Computed values

compound	symmetry	case	theory	remark	result	measured
Zn2CdO3	P3m1, #156	-	MACE-MPA-0 (machine-learned potential)	-	atomic volume 13.8 Å3/atom	-
NiTiSi2	Pmn2_1, #31	-	MACE-MPA-0 (machine-learned potential)	-	formation energy from the elements -0.57 eV/atom	-
Sn5MgO6	P4mm, #99	-	LDA	doubtful: it includes the strain energy of another functional's geometry	formation energy from the elements -1.67 eV/atom	-
VWS4	P-6m2, #187	-	LDA	-	electronic DOS in a window of about ±0.2 eV centered on the Fermi energy 0.499 states/eV per atom; largest on-site spin moment 0.000 μ_B	-
Ta2Nb3N5	R-3m	-	r2SCAN	-	unit cell dimension a 3.122 angstrom; lattice constant c 38.02 angstrom; theoretical density 11.03 g/cm3; avg. NN distance rNN 2.190 angstrom	-
NbTa2Si6	C222, #21	-	PBEsol	-	unit cell dimension a 4.765 angstrom; unit cell dimension b 8.256 angstrom; lattice constant c 6.560 angstrom; theoretical density 8.020 g/cm3; avg. NN distance rNN 2.566 angstrom	-
h-BN	-	-1% biaxial strain in the (0001) plane	HSE06@PBE	-	computed min. direct gap 4.944 eV	BN (hexagonal (h-BN), P63/mmc): smallest direct gap = 6.45 eV (film, doped, 300 K, photocurrent excitation spectroscopy)
GeSiN2O	Cm, #8	-1% biaxial strain in the (001) plane	PBE+D3(BJ)	-	strain energy 2.337 meV atom⁻¹; direction-averaged in-plane stress σip (positive for tension) -2.645 GPa	-
AlMn3Mg2Se8	R-3m, #166	-	r2SCAN	doubtful: it includes the strain energy of another functional's geometry	formation energy from the elements -0.96 eV/atom	-
CuPdNiGa	F-43m	at 10 GPa	PBE	-	atomic volume 12.4 Å3/atom	-
SbFeO3	R3m	-	PBEsol	not the ground state	formation energy from the elements -1.22 eV/atom	-
AlFeBi2O6	R3, #146	-	HSE06	-	largest on-site spin moment 4.192 μ_B	-
WNb2TaC2	P3m1, #156	-1% biaxial strain in the (0001) plane	vdW-DF	-	electronic DOS in a window of about ±0.4 eV centered on the Fermi energy 0.396 states/eV per atom	-
Mg3H4O5	P-3m1	-	rev-vdW-DF2	-	unit cell dimension a 3.099 angstrom; lattice constant c 12.03 angstrom; theoretical density 2.603 g/cm3; avg. NN distance rNN 1.347 angstrom	-
ordered In0.75Ga0.25Se	P3m1, #156	+1% biaxial strain in the (0001) plane	HSE06@PBE	-	computed Eg 0.77 eV	-
B2S2Te	I4_1md, #109	at 1.5 GPa	PBE	-	atomic volume 16.7 Å3/atom	-